Calculated properties

With PBEsol, we obtain for trigonal Co2RuSi6 [P-3m1] a formation energy per atom of -0.49 eV per atom.
With RPBE, we obtain for trigonal Ge2Al2S5 [P-3m1] (remark: doubtful: it includes the strain energy of another functional's geometry) a formation energy per atom of -0.52 eV per atom.
With PBE, we obtain for hexagonal InYH6O6 [P-6] (remark: doubtful: it includes the strain energy of another functional's geometry) a formation energy per atom of -1.50 eV per atom.
Calculations on monoclinic AlB4N3As2 [Cm] (under 2 GPa pressure) with GFN1-xTB (tight binding) (remark: doubtful: it relaxed to a cell whose proportions differ from the given one's by over 8%) yield a volume of 11.7 Å^3/atom.
With PBEsol, we obtain for cubic barium titanate [Pm-3m] (ε_biax = -1.6% in the (001) plane) (remark: without LO-TO splitting) an ω_max(Γ) of 493 1/cm. In the lab, unstrained BaTiO3 (P4mm) shows a highest zone-centre phonon of 515 cm⁻¹ (single crystal, Raman).
Calculations on wurtzite beryllium telluride (ε_biax = -0.75% in the (0001) plane) with RPBE yield a volume of 23.0 Å^3/atom.
Calculations on orthorhombic In3N2Sb [Imm2] with MACE-MPA-0 (machine-learned potential) yield a compression modulus of 79 GPa.
With PBE+D3, we obtain for GaAlAsSb [R3m] a theoretical energy band gap of 0.34 eV.
With GFN1-xTB (tight binding), we obtain for orthorhombic SiSn [Imm2] (ε_biax = +2.4% in the (001) plane) a volume of 27.6 Å^3/atom.
With SevenNet-l3i5+D3(BJ) (machine-learned potential), we obtain for Cu2InGaO4 [P-6m2] (+0.75% uniaxial strain along [0001]) a volume of 12.5 Å^3/atom.
Calculations on tetragonal IrScSi3 [I4mm] (+4.5% axial strain in the [110] direction) with PET-OMat-S (machine-learned potential) yield a strain energy Es of 9.873 meV atom⁻¹ and a tension-positive uniaxial stress of 4.127 GPa.
With PBE, we obtain for tetragonal Rb3CsI2Br2 [I4/mmm] an electron band mass of 0.38 m_e.